{"compound": "NbVW2", "space_group": "F-43m", "system": "neutral Nb-on-W antisite (next to 4 V and 4 W), 32-atom cell, from the pure elements", "method": "r2SCAN", "formation energy E_f [eV]": 0.32}
{"compound": "Au1 Ge1 Zn1", "space_group": "F-43m", "system": "(110)-oriented surface, 4.3 Å thick film", "method": "optB88-vdW", "remark": "doubtful", "density of electronic states g(E) within roughly 0.2 eV on either side of the Fermi level [states/eV per atom]": 0.425}
{"compound": "C1 N3 V1 W3", "space_group": "P3m1", "system": "(11-20)-oriented surface, 7.1 Å thick film", "method": "PET-MAD-S 1.6 (machine-learned potential)", "specific surface energy [J/m2]": 2.76}
{"compound": "Ga7 In1 P6 Sb2", "space_group": "Pm", "system": "germanium replacing antimony (Ge(Sb)) (next to 3 Ga and 1 In), substitution level 1/4", "method": "HSE06", "remark": "doubtful: it includes the strain energy of another functional's geometry", "substitution energy [eV]": 0.70}
{"compound": "Au2 Ba1 Sn1", "space_group": "P6_3/mmc", "system": "copper replacing gold (Cu(Au)), 25% Cu doping", "method": "r2SCAN", "density of electronic states g(E) within roughly 0.4 eV on either side of the Fermi level [states/eV per atom]": 0.394}
{"compound": "GaAlS3", "space_group": "R32", "system": "Sb substituting for S (site 1 of 2), 1 in 24", "method": "PBEsol", "total spin moment per cell [μ_B]": 1, "highest spin moment of any atom [μ_B]": 0.212}
{"compound": "Pd6AuIn5", "space_group": "Immm", "method": "PET-MAD-S 1.6 (machine-learned potential)", "bulk elastic modulus [GPa]": 121}
{"compound": "In3 Te1", "space_group": "Pnma", "method": "r2SCAN", "remark": "doubtful", "density of electronic states g(E) within roughly 0.4 eV on either side of the Fermi level [states/eV per atom]": 0.371}
{"compound": "As4 Cd5 Rb2", "space_group": "Cmcm", "system": "indium replacing cadmium (In(Cd)) (site 3 of 3), substitution level 1/20", "method": "r2SCAN", "substitution energy [eV]": 0.40}
{"compound": "AuCu2Sn3", "space_group": "P63/mmc", "system": "neutral Au vacancy, 36-atom cell, from the pure elements", "method": "rSCAN", "remark": "doubtful: it includes the strain energy of another functional's geometry", "formation energy E_f [eV]": 0.90}
{"compound": "S5 Sn3 Te3 Zr1", "space_group": "P3m1", "system": "iodine replacing sulfur (I(S)) (site 1 of 5), substitution level 1/15", "method": "r2SCAN+D3(BJ)", "lattice parameter a [Å]": 3.842, "cell parameter along the c axis [Å]": 25.45, "average of the 3 shortest interatomic distances from the doping site [Å]": 3.069, "relative change in volume per atom [%]": 3.063}
{"compound": "FrRbO4", "space_group": "C2/m", "method": "PBEsol", "enthalpy of formation [eV/atom]": -0.80}
{"compound": "alpha-YSF", "space_group": "P4/nmm", "system": "(100)-oriented surface, 20.5 Å thick film", "method": "r2SCAN", "specific surface energy [J/m2]": 0.90}
{"compound": "MnGa2Se4", "space_group": "I-4", "system": "Cr substituting for Mn, 1 in 5", "method": "vdW-DF-cx", "remark": "doubtful", "calculated largest gap near E_F [eV]": 0.300, "expt.": "undoped MnGa2Se4 (I-4): band gap = 2.5 eV (single crystal, 298 K, optical absorption edge)"}
{"compound": "As1 P1", "system": "nanosheet", "method": "r2SCAN+D3(BJ)", "electron affinity [eV]": 3.95}
{"compound": "Cu3 Sn1", "space_group": "P6_3/mmc", "system": "titanium replacing tin (Ti(Sn)), substitution level 1/6", "method": "HSE06", "density of electronic states g(E) within roughly 0.4 eV on either side of the Fermi level [states/eV per atom]": 0.283}
{"compound": "Ag1 C1 N1 O1", "space_group": "Cmcm", "system": "chlorine replacing oxygen (Cl(O)), 12.5% Cl doping", "method": "LDA", "remark": "doubtful: the moment doesn't fit the electron count, so bands are partly filled on this k-mesh", "total spin moment per cell [μ_B]": 0.807, "highest spin moment of any atom [μ_B]": 0.174}
{"compound": "Ag1 As2 Li1 Ra1", "space_group": "I-4m2", "system": "antimony replacing arsenic (Sb(As)), substitution level 1/10", "method": "r2SCAN+SOC", "density of electronic states g(E) within roughly 0.4 eV on either side of the Fermi level [states/eV per atom]": 0.179}
{"compound": "Bi2 S1 Se1 Te1", "space_group": "C2/m", "method": "r2SCAN+D3(BJ)", "calculated band gap E_g [eV]": 0.40}
{"compound": "Ni3 Pt3 Ti2", "space_group": "Pmmm", "system": "hafnium replacing titanium (Hf(Ti)), substitution level 1/8", "method": "r2SCAN+rVV10", "remark": "doubtful: it includes the strain energy of another functional's geometry", "substitution energy [eV]": -0.36}
{"compound": "Rh1 S2 Te1", "space_group": "R-3m", "system": "(11-20)-oriented surface, 10.6 Å thick film", "method": "r2SCAN", "density of electronic states g(E) within roughly 0.2 eV on either side of the Fermi level [states/eV per atom]": 0.362}
{"compound": "Cu2 Pd2 Sn1", "space_group": "C2/m", "system": "(010)-oriented surface, 8.0 Å thick film", "method": "r2SCAN", "specific surface energy [J/m2]": 1.33}
{"compound": "Fe1 Hg3 Se9 Zn5", "space_group": "P31m", "system": "mid pair", "method": "MS-PBEl", "total spin moment per cell [μ_B]": 8.011, "highest spin moment of any atom [μ_B]": 3.416}
{"compound": "Ga1 Ru2 Sc4 Zn1", "space_group": "R-3m", "system": "silver replacing zinc (Ag(Zn)), substitution level 1/4", "method": "PBEsol", "substitution energy [eV]": 0.22}